Computed values

PET-MAD-S 1.6 (machine-learned potential) predicts that Be2Zn3S2Te3 [Cm, monoclinic] has a V/N of 22.6 Å3/atom.
PBE gives Cu2PBr [R3m, rhombohedral] a V/N of 20.2 Å3/atom.
EAM (force field) gives TiAg [P4/nmm, tetragonal] a V/N of 17.7 Å3/atom. Measurements on TiAg (P4/mmm) find a volume of 17.17 Å³/atom (diffraction).
r2SCAN+D3(BJ) predicts that ordered GaTe0.5Se0.5 [P-6m2, hexagonal] has a V/N of 27.4 Å3/atom.